{"formula": "tau-MnAl", "sg": "P4/mmm", "case": "Ta substituting for Mn, 1 in 16", "xc": "r2SCAN meta-GGA", "lattice parameter a [angstrom]": 2.724, "lattice parameter c [angstrom]": 3.703, "average bond length at the dopant site (12 nearest neighbors) [angstrom]": 2.741, "per-atom volume change ΔV/V_0 [%]": 2.487}
{"formula": "Al2WO6", "sg": "P42/mnm", "case": "Mo substituting for W, 1 in 4", "xc": "r2SCAN meta-GGA", "lattice parameter a [angstrom]": 4.486, "lattice parameter c [angstrom]": 8.596, "average bond length at the dopant site (6 nearest neighbors) [angstrom]": 1.912, "per-atom volume change ΔV/V_0 [%]": -0.086}
{"formula": "Ti2MnIn", "sg": "P4/mmm", "xc": "r2SCAN meta-GGA", "lattice parameter a [angstrom]": 3.079, "lattice parameter c [angstrom]": 6.713, "ρ [g/cm3]": 6.929, "average distance from each atom to its closest neighbor [angstrom]": 2.668, "separation of the closest pair of atoms [angstrom]": 2.576}
{"formula": "tetragonal SrRuO3", "sg": "I4/mcm", "case": "Al-on-Ru substitution, dopant: Al, 12.5%", "xc": "r2SCAN meta-GGA", "lattice parameter a [angstrom]": 5.500, "lattice parameter c [angstrom]": 7.904, "average bond length at the dopant site (6 nearest neighbors) [angstrom]": 1.926, "per-atom volume change ΔV/V_0 [%]": -1.428}
{"formula": "NbRhCuIn", "sg": "F-43m", "xc": "r2SCAN meta-GGA", "lattice parameter a [angstrom]": 6.321, "ρ [g/cm3]": 9.841, "average distance from each atom to its closest neighbor [angstrom]": 2.737, "separation of the closest pair of atoms [angstrom]": 2.737}
{"formula": "NiF4", "sg": "P-1", "case": "Cl-on-F substitution (3-fold site), 1-in-28 replacement", "xc": "r2SCAN+rVV10", "lattice parameter a [angstrom]": 3.064, "lattice constant b [angstrom]": 3.071, "lattice parameter c [angstrom]": 7.919, "average bond length at the dopant site (3 nearest neighbors) [angstrom]": 2.311, "per-atom volume change ΔV/V_0 [%]": 4.098}
{"formula": "Mg3BN3", "sg": "P63/m", "xc": "HSE06 hybrid DFT", "lattice parameter a [angstrom]": 6.019, "lattice parameter c [angstrom]": 4.471}
{"formula": "L12 MnPd3", "sg": "Pm-3m", "xc": "DFT (PBEsol)", "lattice parameter a [angstrom]": 3.853, "ρ [g/cm3]": 10.87, "average distance from each atom to its closest neighbor [angstrom]": 2.724, "separation of the closest pair of atoms [angstrom]": 2.724}
{"formula": "Fe5Al8", "sg": "I-43m", "case": "Be-on-Fe substitution (12-fold site), 1-in-10 replacement", "xc": "r2SCAN meta-GGA", "lattice parameter a [angstrom]": 8.774, "average bond length at the dopant site (12 nearest neighbors) [angstrom]": 2.599, "per-atom volume change ΔV/V_0 [%]": 0.226}
{"formula": "AlB2-type CrB2", "case": "Sc-on-Cr substitution, 1-in-8 replacement", "xc": "r2SCAN meta-GGA", "lattice parameter a [angstrom]": 2.991, "lattice parameter c [angstrom]": 3.119, "average bond length at the dopant site (12 nearest neighbors) [angstrom]": 2.370, "per-atom volume change ΔV/V_0 [%]": 2.896}
{"formula": "YVOSe2", "sg": "C2/m", "xc": "r2SCAN meta-GGA", "lattice parameter a [angstrom]": 11.60, "lattice constant b [angstrom]": 3.681, "lattice parameter c [angstrom]": 8.470}
{"formula": "Cr3Au5", "sg": "Cmmm", "case": "Mo-on-Cr substitution (next to 8 Au and 4 Cr), 1-in-12 replacement", "xc": "r2SCAN meta-GGA", "remark": "not the ground state; doubtful", "lattice parameter a [angstrom]": 7.786, "lattice constant b [angstrom]": 8.350, "lattice parameter c [angstrom]": 4.184, "average bond length at the dopant site (12 nearest neighbors) [angstrom]": 2.862, "per-atom volume change ΔV/V_0 [%]": -0.378}
{"formula": "β-Ti3Au", "sg": "Pm-3n", "case": "Ir-on-Au substitution, 1-in-8 replacement", "xc": "r2SCAN meta-GGA", "lattice parameter a [angstrom]": 5.074, "average bond length at the dopant site (12 nearest neighbors) [angstrom]": 2.790, "per-atom volume change ΔV/V_0 [%]": -0.590}
{"formula": "AgZnPS4", "sg": "I-4", "case": "Ge-on-P substitution, 1-in-5 replacement", "xc": "r2SCAN meta-GGA", "lattice parameter a [angstrom]": 5.809, "lattice parameter c [angstrom]": 9.245, "average bond length at the dopant site (4 nearest neighbors) [angstrom]": 2.216, "per-atom volume change ΔV/V_0 [%]": 0.557}
{"formula": "Mg2Pd9Au", "sg": "P4/mmm", "xc": "r2SCAN meta-GGA", "lattice parameter a [angstrom]": 3.940, "lattice parameter c [angstrom]": 11.81}
{"formula": "LaTlI", "case": "Sc-on-La substitution in a sheet, 1-in-8 replacement", "xc": "r2SCAN meta-GGA", "lattice parameter a [angstrom]": 4.700, "thickness between the outermost atoms [angstrom]": 8.375, "ΔA_atom/A_atom [%]": -1.591}
{"formula": "CsAlTe2", "sg": "I4/mcm", "xc": "r2SCAN meta-GGA", "lattice parameter a [angstrom]": 9.224, "lattice parameter c [angstrom]": 7.155}
{"formula": "Mg2PdBi", "sg": "P4/mmm", "xc": "r2SCAN meta-GGA", "lattice parameter a [angstrom]": 3.299, "lattice parameter c [angstrom]": 7.745}
{"formula": "ilmenite NiTiO3", "sg": "R-3", "case": "Pb substituting for Ti, 1 in 8", "xc": "HSE06 hybrid DFT", "remark": "not the ground state", "lattice parameter a [angstrom]": 5.072, "lattice parameter c [angstrom]": 13.84, "average bond length at the dopant site (6 nearest neighbors) [angstrom]": 2.153, "per-atom volume change ΔV/V_0 [%]": 2.374}
{"formula": "CoNiSi", "sg": "Pnma", "case": "Mo-on-Co substitution, dopant: Mo, 12.5%", "xc": "r2SCAN meta-GGA", "lattice parameter a [angstrom]": 5.081, "lattice constant b [angstrom]": 3.669, "lattice parameter c [angstrom]": 6.976, "average bond length at the dopant site (13 nearest neighbors) [angstrom]": 2.599, "per-atom volume change ΔV/V_0 [%]": 3.554}
{"formula": "Ti3Te", "sg": "P1", "case": "Cl substituting for Te, 1 in 8", "xc": "r2SCAN meta-GGA", "lattice parameter a [angstrom]": 5.275, "lattice constant b [angstrom]": 7.845, "lattice parameter c [angstrom]": 7.849, "average bond length at the dopant site (9 nearest neighbors) [angstrom]": 2.635, "per-atom volume change ΔV/V_0 [%]": -2.014}
{"formula": "In8N3P2As3", "sg": "Pm", "case": "Se-on-P substitution (site 2 of 2), 1-in-4 replacement", "xc": "r2SCAN meta-GGA", "lattice parameter a [angstrom]": 6.913, "lattice constant b [angstrom]": 3.998, "lattice parameter c [angstrom]": 13.34, "average bond length at the dopant site (4 nearest neighbors) [angstrom]": 2.715, "per-atom volume change ΔV/V_0 [%]": 1.043}
{"formula": "BaMgSiS4", "sg": "P21/m", "case": "Sb-on-Mg substitution, 1-in-4 replacement", "xc": "HSE06 hybrid DFT", "lattice parameter a [angstrom]": 6.392, "lattice constant b [angstrom]": 6.819, "lattice parameter c [angstrom]": 8.252, "average bond length at the dopant site (5 nearest neighbors) [angstrom]": 2.912, "per-atom volume change ΔV/V_0 [%]": 3.274}
{"formula": "CoNi2Zn", "sg": "I4/mmm", "case": "Pt-on-Co substitution, 1-in-8 replacement", "xc": "r2SCAN meta-GGA", "lattice parameter a [angstrom]": 3.610, "lattice parameter c [angstrom]": 6.967, "average bond length at the dopant site (12 nearest neighbors) [angstrom]": 2.562, "per-atom volume change ΔV/V_0 [%]": 1.230}
{"formula": "Y5As3", "sg": "P63/mcm", "xc": "r2SCAN meta-GGA", "lattice parameter a [angstrom]": 8.503, "lattice parameter c [angstrom]": 6.120}
{"formula": "ZrCu6Ga6", "sg": "C2/m", "xc": "r2SCAN meta-GGA", "lattice parameter a [angstrom]": 9.929, "lattice constant b [angstrom]": 8.287, "lattice parameter c [angstrom]": 5.129}
{"formula": "LiNbO3-type MgTiO3", "sg": "R3c", "xc": "HSE06 hybrid DFT", "lattice parameter a [angstrom]": 5.060, "lattice parameter c [angstrom]": 13.70, "expt.": "a = 5.077, c = 13.716 Å (LiNbO3-type, quenched from 21 GPa and 1600 °C, measured at ambient pressure, powder X-ray diffraction)"}
{"formula": "KNbO3", "sg": "Pm", "xc": "DFT (PBEsol)", "lattice parameter a [angstrom]": 3.970, "lattice constant b [angstrom]": 3.969, "lattice parameter c [angstrom]": 4.066, "expt.": "KNbO3 (Pm): a = 4.05, b = 3.992, c = 4.021 Å (nanostructure, on the paper's own axes)"}
{"formula": "Ba2ZrSnO6", "sg": "Fm-3m", "case": "Pb-on-Sn substitution, 1-in-4 replacement", "xc": "r2SCAN meta-GGA", "lattice parameter a [angstrom]": 8.370, "average bond length at the dopant site (6 nearest neighbors) [angstrom]": 2.134, "per-atom volume change ΔV/V_0 [%]": 1.387}
{"formula": "HfTi2C2N", "sg": "I4mm", "xc": "r2SCAN meta-GGA", "lattice parameter a [angstrom]": 3.136, "lattice parameter c [angstrom]": 13.15, "ρ [g/cm3]": 8.018, "average distance from each atom to its closest neighbor [angstrom]": 2.125, "separation of the closest pair of atoms [angstrom]": 2.077}
{"formula": "La2SnO5", "sg": "Pbam", "xc": "r2SCAN meta-GGA", "lattice parameter a [angstrom]": 6.606, "lattice constant b [angstrom]": 9.719, "lattice parameter c [angstrom]": 3.394}
{"formula": "D019 Ti3Sn", "case": "Pt-on-Sn substitution, dopant: Pt, 5.56%", "xc": "r2SCAN meta-GGA", "lattice parameter a [angstrom]": 5.869, "lattice parameter c [angstrom]": 4.753, "average bond length at the dopant site (12 nearest neighbors) [angstrom]": 2.879, "per-atom volume change ΔV/V_0 [%]": -0.586}